Formula, Symmetry, Method, Volume [Å³/atom], expt.
4H-Ag, "P6₃/mmc, hexagonal", r2SCAN+D3(BJ), 17, volume = 18.04 Å³/atom (diffraction)
AgAu₆Ni₂PdSr₂, "C2, monoclinic", PBEsol, 19, -
Co₃Mn₄Ni, "I4/mmm, tetragonal", PBEsol, 11, -
Fe6Ga, R-3m, PBEsol, 11, -